Compound, Space group, System, Theory, Remark, Result, measured
SrLaCu2As2, P-3m1, "(11-20) surface, 8.3 Å film", GGA-PBEsol, -, workfunction 3.10 eV, -
WTaS₂Se₂, "R3m, #160", "Cl_Se center (next to 3 W), site fraction 1/8", r2SCAN+D3(BJ), "doubtful: the average over energy may be far from the value at the Fermi level itself, and can even change the other way", N(E) within ~0.4 eV of E_F 0.380 states/eV per atom, -
Sc2SbTe, R-3m, "neutral Te-on-Sc antisite, 28-atom cell", GGA-PBEsol, -, N(E) within ~0.4 eV of E_F 0.476 states/eV per atom, -
hexagonal tungsten disilicide, -, "Fe_W center, site fraction 1/9", r2SCAN+rVV10, -, M_tot per cell 2.031 μB; largest local magnetic moment (spin contribution) 2.077 μB, -
ordered Mg₀.₇₅Cd₀.₂₅S, "P4̄3m, #215", -, HSE, -, Debye temperature from elastic wave velocities 316.9 K, -
MoTaS₄, "R3m, #160", "neutral Hᵢ center, cell size N_atoms = 24", HSE06+D3(BJ), -, N(E) within ~0.4 eV of E_F 0.192 states/eV per atom, -
PdNiGe, P4/nmm, "neutral Ge-on-Pd antisite, 24-atom cell", r2SCAN+rVV10, -, N(E) within ~0.4 eV of E_F 0.346 states/eV per atom, -
Sr₂OTe, "P4/nmm, #129", "Bi_Te center, site fraction 1/8", r²SCAN, -, M_tot per cell 1 μB, -
InAuHf, "Cmcm, #63", "Cu_Au center, site fraction 1/10", HSE, -, N(E) within ~0.4 eV of E_F 0.299 states/eV per atom, -
orthorhombic lanthanum cuprate, -, "Ba_La center, site fraction 1/8", PET-OMat-S (machine-learned potential), -, substitutional energy 2.68 eV, -
ordered Na₀.₅Li₀.₅BaH₃, "P4/mmm, #123", "neutral V_Na center, cell size N_atoms = 40", r²SCAN, -, average outward displacement of the defect's nearest neighbors -0.001 Å; maximum host-atom displacement 0.103 Å, -
BiInSe3, Pnma, "(100) surface, 9.8 Å film", HISS, -, calculated band gap E_g 1.65 eV, "BiInSe3 (alloy, R-3m): band gap = 0.85 eV (film, optical)"
Si4CSn2Ge, Cm, -, HISS, -, calculated band gap E_g 0.00 eV, -
Rh₄LaMg, "F4̄3m, #216", "neutral Mg_La center, cell size N_atoms = 24", GGA-PBEsol, -, N(E) within ~0.4 eV of E_F 0.895 states/eV per atom, -
WTe2, P-6m2, "sheet, 1 layer", vdW-DF-cx, -, orientationally averaged effective hole mass (harmonic average) 0.438 mₑ, -
(010) Ta₃O₇F surface, "Cmmm, #65", 10.7 Å thick film, EV93, -, CBM depth below vacuum 2.45 eV, -